DFT results

TaSi (space group C2/m, #12) by DFT-r2SCAN -> atomic volume 15.5 Å3/atom
MnPdBe (space group P4/mmm) by DFT-r2SCAN -> atomic volume 12.4 Å3/atom
cuprite Cu₂O by r²SCAN+rVV10 -> atomic volume 12.6 Å3/atom [experiment: volume 12.96 Å³/atom (diffraction)]
Ga2GeSb (space group R3m), no spin by r²SCAN+rVV10 -> atomic volume 25.2 Å3/atom